DFT results

* GeNi8Si7 in Pm, -2% biaxial strain parallel to (100): GFN1-xTB (tight binding) (remark: doubtful: it relaxed to a cell whose proportions differ from the given one's by over 8%) average volume per atom 13.7 A^3/atom
* AuFePd6 in P4/mmm, +1.5% biaxial strain parallel to (110): MACE-MPA-0 (machine-learned potential) average volume per atom 15.7 A^3/atom
* rhodochrosite (MnCO3) in R-3c, +2% biaxial strain in the (10-10) plane: DFT-r2SCAN average volume per atom 10.5 A^3/atom; vs experiment: unstrained MnCO3 (R-3c): volume = 10.29 Å³/atom (295 K, diffraction)
* CdI2-type PdTe2, +2.4% biaxial strain parallel to (0001): DFT-PBE average volume per atom 26.7 A^3/atom; vs experiment: unstrained PdTe2 (P-3m1): volume = 23.90 Å³/atom (113 K, diffraction)
* As5Sn3 in R3m, at p = 1 GPa: DFT-PBEsol average volume per atom 22.7 A^3/atom
* Cd3In2O6 in R3m: SevenNet-0 (machine-learned potential) average volume per atom 15.6 A^3/atom
* C2HfSi in P6_3mc: DFT-PBE average volume per atom 13.3 A^3/atom
* HfN8Si5 in Pm: DFT-PBEsol average volume per atom 11.5 A^3/atom
* Se in C2/m, at p = 4.5 GPa: PET-OMAD-S (machine-learned potential) average volume per atom 20.6 A^3/atom; vs experiment: Se (P21/c) at ambient pressure: volume = 30.13 Å³/atom (diffraction)
* B2 CoFe: SevenNet-0 (machine-learned potential) average volume per atom 11.5 A^3/atom; vs experiment: volume = 11.66 Å³/atom (diffraction)
* BNaS2 in R3m: vdW-DF average volume per atom 19.1 A^3/atom; vs experiment: BNaS2 (R-3c): volume = 20.65 Å³/atom (diffraction)
* GaInN2 in P-4m2: SevenNet-0 (machine-learned potential) average volume per atom 13.8 A^3/atom
* MoP4TaW2 in Pmm2, +2% uniaxial deformation along [100]: SevenNet-0 (machine-learned potential) average volume per atom 15.0 A^3/atom
* N3TaW2 in P-6m2, -1% uniaxial deformation along [0001]: DFT-PBEsol average volume per atom 10.2 A^3/atom
* BaIn2 in P4/nmm: PET-OMAD-S (machine-learned potential) average volume per atom 33.2 A^3/atom
* CdMgSe2 in R3m: RPBE+U average volume per atom 29.4 A^3/atom
* NbMoSe4 in P-6m2: rev-vdW-DF2 average volume per atom 21.2 A^3/atom
* Cd2SSe in Pmn2_1, +0.5% biaxial strain parallel to (001): Stillinger-Weber (force field) average volume per atom 26.4 A^3/atom
* Cs2F6Pb in Fm-3m, at p = 2 GPa: DFT-r2SCAN average volume per atom 19.7 A^3/atom
* NbTiN2Br2 in P-6m2: PET-OMat-S (machine-learned potential) (remark: doubtful: it relaxed to a cell whose proportions differ from the given one's by over 8%) average volume per atom 19.8 A^3/atom
* MgSSe3Zn3 in Pm, +2% biaxial strain parallel to (001): DFT (LDA) average volume per atom 22.0 A^3/atom
* Mo3Nb in Cmmm: SevenNet-l3i5 (machine-learned potential) average volume per atom 16.4 A^3/atom
* I2OTeV2 in Pmm2: rev-vdW-DF2 average volume per atom 22.5 A^3/atom
* ReS4Zn in P2/m: DFT-PBEsol average volume per atom 16.5 A^3/atom